Crystal & Symmetry & Case & Theory & Result & expt. \\
\hline
ZnGePAs & I2$_{1}$2$_{1}$2$_{1}$, no. 24 & +2% [010] uniaxial strain & PBE & lattice constant a 5.563 Å; lattice constant b 5.756 Å; lattice constant c 11.05 Å; density 4.577 g/cm³; mean distance to the nearest neighbour 2.410 Å; shortest distance from Ge to its first shell of neighbours 2.384 Å & - \\
SnMoS$_{4}$ & P-6m2, no. 187 & pressure: 0.5 GPa & PBE+D3(BJ) & lattice constant a 3.363 Å; lattice constant c 11.79 Å; density 4.933 g/cm³; mean distance to the nearest neighbour 2.499 Å; mean distance from the Sn site to its 6 nearest neighbours 2.545 Å & - \\
cesium silver bismuth bromide & P4/mmm, no. 123 & - & PBEsol & lattice constant a 5.621 Å; lattice constant c 11.40 Å; density 4.896 g/cm³; mean distance to the nearest neighbour 2.980 Å; shortest distance from Ag to its first shell of neighbours 2.811 Å; longest distance from Ag to its first shell of neighbours 2.881 Å & - \\
scheelite lutetium niobate & - & pressure: 5 GPa & r2SCAN & lattice constant a 5.099 Å; lattice constant c 10.68 Å; density 7.940 g/cm³; mean distance to the nearest neighbour 1.939 Å; mean distance from the Lu site to its 8 nearest neighbours 2.292 Å & - \\
Ca4P2O & I4/mmm & - & LDA & lattice constant a 4.410 Å; lattice constant c 14.73 Å; density 2.763 g/cm³; mean distance to the nearest neighbour 2.476 Å; shortest distance from O to its first shell of neighbours 2.205 Å; longest distance from O to its first shell of neighbours 2.205 Å & a = 4.497 Å \\
AgAl & R-3m, no. 166 & (0001) in-plane biaxial strain of +1.2% & PBEsol & lattice constant a 2.955 Å; lattice constant c 13.07 Å; density 6.793 g/cm³; mean distance to the nearest neighbour 2.768 Å; shortest distance from Ag to its first shell of neighbours 2.768 Å; longest distance from Ag to its first shell of neighbours 2.955 Å & - \\
W$_{2}$Se$_{3}$S & - & nanosheet & PBE & lattice constant a 6.569 Å; lattice constant b 11.38 Å; mean distance to the nearest neighbour 2.481 Å; height between the outermost atoms 3.451 Å; shortest distance from W to its first shell of neighbours 2.414 Å; longest distance from W to its first shell of neighbours 2.556 Å & - \\
In4Se3S & P3m1 & +2% biaxial strain in the (0001) plane & PBE+D3(BJ) & lattice constant a 4.075 Å; lattice constant c 16.38 Å; density 5.134 g/cm³; mean distance to the nearest neighbour 2.648 Å; shortest distance from Se to its first shell of neighbours 2.668 Å; longest distance from Se to its first shell of neighbours 2.671 Å & - \\
zincblende aluminum arsenide & - & - & PBE & lattice constant a 5.733 Å; density 3.592 g/cm³; mean distance to the nearest neighbour 2.482 Å & a = 5.661 Å (zincblende, 298 K), density = 3.76 g/cm³ (zincblende) \\
Al$_{2}$PSb & P3m1, no. 156 & pressure: 3 GPa & LDA & lattice constant a 4.014 Å; lattice constant c 6.654 Å; density 3.696 g/cm³; mean distance to the nearest neighbour 2.408 Å; mean distance from the Al site to its 4 nearest neighbours 2.476 Å & - \\
CuV$_{3}$O$_{7}$ & R-3, no. 148 & - & PBE+U & lattice constant a 7.783 Å; lattice constant c 14.74 Å & - \\
antiperovskite La$_{3}$PbC & - & - & PBEsol & lattice constant a 5.167 Å; density 7.655 g/cm³; mean distance to the nearest neighbour 2.798 Å & - \\